Simulation summary

formula & symmetry & case & method & volume [Å3/atom] & lab value \\
\hline
FePt2 & I4/mmm & - & EAM (force field) & 13.5 & - \\
Cd7S2Se5 & #71 & - & DFT-PBE & 22.9 & - \\
BaPbNb2O6 & #123 & - & SevenNet-0 (machine-learned potential) & 14.1 & - \\
rock-salt AgCl & Fm-3m & - & MACE-MPA-0+D3(BJ) (machine-learned potential) & 21.1 & volume = 21.33 Å³/atom (diffraction) \\
wurtzite zinc telluride & - & - & PBE+D3 & 28.7 & volume = 27.59 Å³/atom (diffraction) \\
cubic tantalum carbide & - & - & DFT-PBEsol & 10.9 & volume = 11.04 Å³/atom (diffraction) \\
C2Si3 & #8 & -2.4% uniaxial strain parallel to [100] & non-SCC DFTB (tight binding) & 13.6 & - \\
BiTaP2Cl2 & #187 & - & r2SCAN+D3(BJ) & 21.1 & - \\
Sc2GaN3 & #164 & biaxially strained by -1% in the (0001) plane & DFT-PBEsol & 10.4 & - \\
Y3LuO6 & #146 & biaxially strained by +3.6% in the (0001) plane & SevenNet-0 (machine-learned potential) & 15.1 & - \\
WTi2VO8 & #12 & biaxially strained by +1% in the (010) plane & PET-OMat-S (machine-learned potential) & 11.2 & - \\
VWN2 & #25 & -2.4% uniaxial strain parallel to [001] & PBE+rVV10L & 9.3 & - \\
titanium monosilicide & #65 & - & PW91 & 14.6 & - \\
ordered Ge0.125Si0.875 & #160 & biaxially strained by -1% in the (0001) plane & CHGNet 0.3.0 (machine-learned potential) & 20.5 & - \\
PtSi2C2Sn & #44 & +2% uniaxial strain parallel to [100] & DFT-PBE & 14.6 & - \\
Ta3C2Si & #194 & biaxially strained by -0.5% in the (0001) plane & DFT-r2SCAN & 12.7 & - \\
Mg2Cd6S3Se5 & #8 & biaxially strained by -1% in the (001) plane & DFT-r2SCAN & 26.7 & - \\
HfZrO4 & Pmmn & -2% biaxial strain in the (001) plane & PET-OMAD-S+D3(BJ) (machine-learned potential) & 10.4 & - \\
In2GaNAs2 & Imm2 & +0.8% biaxial strain in the (010) plane & PET-OMat-S (machine-learned potential) & 22.6 & - \\
Li2TaNbO6 & #12 & +1.2% uniaxial strain parallel to [100] & PET-OMat-S (machine-learned potential) & 12.9 & - \\
ordered Ga0.5Al0.5Sb & #160 & - & DFT (LDA) & 28.3 & - \\
Zr2NO & #166 & under 7.5 GPa & SevenNet-l3i5 (machine-learned potential) & 11.9 & - \\
In2GaAlAs4 & #8 & - & DFT-r2SCAN & 25.5 & - \\
EuYRu4Al6 & #191 & - & MACE-MPA-0 (machine-learned potential) & 17.5 & - \\